r2SCAN gives dilithium oxalate (Li2C2O4) (space group P21/c, #14) (remark: without LO-TO splitting) a highest phonon wavenumber at q = 0 (without LO–TO splitting) of 1776 cm-1.

r2SCAN gives cupric selenate (CuSeO4) (space group P21/m, #11) (remark: without LO-TO splitting) a highest phonon wavenumber at q = 0 (without LO–TO splitting) of 887 cm-1.

r²SCAN+rVV10 gives Ba2SnTe3 (space group C2/c) (remark: without LO-TO splitting) a highest phonon wavenumber at q = 0 (without LO–TO splitting) of 119 cm-1.

r2SCAN gives ScGa2AlO6 (space group C2/c, #15) (remark: without LO-TO splitting) a highest phonon wavenumber at q = 0 (without LO–TO splitting) of 775 cm-1.

r2SCAN predicts that ordered TiGe0.5Si1.5 (space group Pmmn, #59) (remark: without LO-TO splitting) has a highest phonon wavenumber at q = 0 (without LO–TO splitting) of 408 cm-1.

r2SCAN predicts that Na5GeP3 (space group P21/c, #14) (remark: without LO-TO splitting) has a highest phonon wavenumber at q = 0 (without LO–TO splitting) of 343 cm-1.

r2SCAN predicts that BaTaO3 (space group Pm-3m, #221) (remark: without LO-TO splitting) has a highest phonon wavenumber at q = 0 (without LO–TO splitting) of 552 cm-1.

r²SCAN+rVV10 predicts that TlTbP2Se6 (space group P21) (remark: without LO-TO splitting) has a highest phonon wavenumber at q = 0 (without LO–TO splitting) of 504 cm-1.

r2SCAN predicts that pyrope (Mg3Al2Si3O12) (remark: without LO-TO splitting) has a highest phonon wavenumber at q = 0 (without LO–TO splitting) of 1068 cm-1.

Experiment gives Fe2O3 (Ia-3) a highest zone-centre phonon of 635 cm⁻¹ (powder, Raman). r²SCAN+U predicts that bixbyite-type diiron trioxide (remark: without LO-TO splitting) has a highest phonon wavenumber at q = 0 (without LO–TO splitting) of 663 cm-1.

r²SCAN+U gives Sc2AlVO6 (space group R3, #146) (remark: without LO-TO splitting) a highest phonon wavenumber at q = 0 (without LO–TO splitting) of 694 cm-1.

r²SCAN+U+rVV10 gives cobalt(IV) oxide (CoO2) (space group C2/m, #12) (remark: without LO-TO splitting) a highest phonon wavenumber at q = 0 (without LO–TO splitting) of 614 cm-1.

r2SCAN gives KLiRhF5 (space group C2/c, #15) (remark: has imaginary modes; without LO-TO splitting) a highest phonon wavenumber at q = 0 (without LO–TO splitting) of 597 cm-1.

r2SCAN gives MnAl2SeS3 (space group P1, #1) (remark: without LO-TO splitting) a highest phonon wavenumber at q = 0 (without LO–TO splitting) of 436 cm-1.

r²SCAN+rVV10 predicts that gallium sesquiselenide (Ga2Se3) (space group I41md, #109) (remark: without LO-TO splitting) has a highest phonon wavenumber at q = 0 (without LO–TO splitting) of 307 cm-1.

r2SCAN gives Y3NiAl3Ge2 (space group P-62m, #189) (remark: without LO-TO splitting) a highest phonon wavenumber at q = 0 (without LO–TO splitting) of 337 cm-1.

r2SCAN predicts that BaMg3TiN4 (space group Cm) (remark: without LO-TO splitting) has a highest phonon wavenumber at q = 0 (without LO–TO splitting) of 751 cm-1.

r2SCAN predicts that CdSnF6 (space group R-3, #148) (remark: without LO-TO splitting) has a highest phonon wavenumber at q = 0 (without LO–TO splitting) of 603 cm-1.

r2SCAN predicts that Sr2ZnIrO6 (space group P-1, #2) (remark: without LO-TO splitting) has a highest phonon wavenumber at q = 0 (without LO–TO splitting) of 761 cm-1.

r2SCAN gives AuCu3-type TmTl3 (remark: without LO-TO splitting) a highest phonon wavenumber at q = 0 (without LO–TO splitting) of 104 cm-1.

r2SCAN gives Ba2MnSe2F2 (space group P-4m2) (remark: without LO-TO splitting) a highest phonon wavenumber at q = 0 (without LO–TO splitting) of 288 cm-1.

r2SCAN predicts that SrCu3Sn4O12 (space group Im-3, #204) (remark: without LO-TO splitting) has a highest phonon wavenumber at q = 0 (without LO–TO splitting) of 677 cm-1.

r²SCAN+rVV10 predicts that Ba2SrTe3 (space group P-3m1) (remark: without LO-TO splitting) has a highest phonon wavenumber at q = 0 (without LO–TO splitting) of 144 cm-1.

r2SCAN predicts that ThPdIn (space group P-62m, #189) (remark: without LO-TO splitting) has a highest phonon wavenumber at q = 0 (without LO–TO splitting) of 176 cm-1.